First-principles data

PBE+D3(BJ) predicts that In4TeSeS2 (P3m1) (+3% biaxial strain in the (0001) plane) has a mean atomic volume of 30.1 Å3/atom.
DFT-PBE gives NbTi2Mo3N6 (No. 156) a mean atomic volume of 10.1 Å3/atom.
DFT (LDA) predicts that VSTe (No. 164) (remark: doubtful) has a mean atomic volume of 19.9 Å3/atom.
MACE-MPA-0 (machine-learned potential) gives CaSrTi2O6 (No. 99) ((001) in-plane biaxial strain of -1.5%) a mean atomic volume of 12.3 Å3/atom.
DFT-r2SCAN predicts that CoPd3Ge2Si2 (No. 6) has a mean atomic volume of 14.6 Å3/atom.
DFT-PBEsol predicts that TiNbSi2 (No. 65) ((001) in-plane biaxial strain of -1.2%) has a mean atomic volume of 14.7 Å3/atom.
PBE+D3(BJ) gives CuSe (No. 225) a mean atomic volume of 16.2 Å3/atom. Experiment gives CuSe (P63/mmc) a volume of 19.31 Å³/atom (diffraction).
DFT-r2SCAN gives InAlO2 (R-3m) a mean atomic volume of 11.5 Å3/atom.